[DFT-PBEsol] Ge1 O6 Si2 (C2, #5): unit cell dimension a = 8.657 Å, unit-cell edge length b = 4.922 Å, c-axis lattice parameter = 5.522 Å
[DFT-PBEsol] L21 Ni2MnSn, Sb at the Sn position, 25% Sb: unit cell dimension a = 5.963 Å, mean dopant–neighbour distance over the 8 closest atoms = 2.562 Å, volumetric strain based on volume per atom = 0.041 %
[r2SCAN+D3(BJ)] ordered Sb2Se0.5Te2.5 (C2/m, #12): unit cell dimension a = 20.64 Å, unit-cell edge length b = 4.236 Å, c-axis lattice parameter = 7.328 Å, D_calc = 6.284 g/cm³, average nearest-neighbor distance ⟨dNN⟩ = 2.999 Å, β (conventional cell) = 96.82 °
[DFT-r2SCAN] SnGeS3Se (C2/m), Br substituting for S (next to 1 Ge and 2 Sn), 1 in 12: unit cell dimension a = 12.65 Å, unit-cell edge length b = 7.132 Å, c-axis lattice parameter = 7.432 Å, mean dopant–neighbour distance over the 3 closest atoms = 2.883 Å, volumetric strain based on volume per atom = 1.808 %
[DFT-PBEsol] C3 Ta2 Zr1 (P-3m1, #164), Sc at the Zr position, 1 in 4: unit cell dimension a = 3.181 Å, c-axis lattice parameter = 7.831 Å, mean dopant–neighbour distance over the 6 closest atoms = 2.304 Å, volumetric strain based on volume per atom = -0.449 %
[DFT-PBE] ordered W0.5Mo0.5O3 (P4mm, #99), Ta at the W position, 1 in 4: unit cell dimension a = 5.352 Å, c-axis lattice parameter = 4.067 Å, mean dopant–neighbour distance over the 5 closest atoms = 1.948 Å, volumetric strain based on volume per atom = 0.781 %
[DFT-PBEsol] Bi2 Br9 Cs3 (P-3m1, #164): unit cell dimension a = 7.911 Å, c-axis lattice parameter = 9.811 Å, D_calc = 4.796 g/cm³, average nearest-neighbor distance ⟨dNN⟩ = 3.034 Å, average nearest-neighbor distance around Bi (CN = 6) = 2.842 Å; vs experimental value: a = 7.956, c = 9.841 Å (powder XRD), density = 4.65 g/cm³
[DFT-PBE] ordered Mg0.5Zn0.5WO4 (P2, #3), Cl at the O position (site 2 of 4), 1 in 16: unit cell dimension a = 4.864 Å, unit-cell edge length b = 5.949 Å, c-axis lattice parameter = 5.067 Å, mean dopant–neighbour distance over the 3 closest atoms = 2.466 Å, volumetric strain based on volume per atom = 6.980 %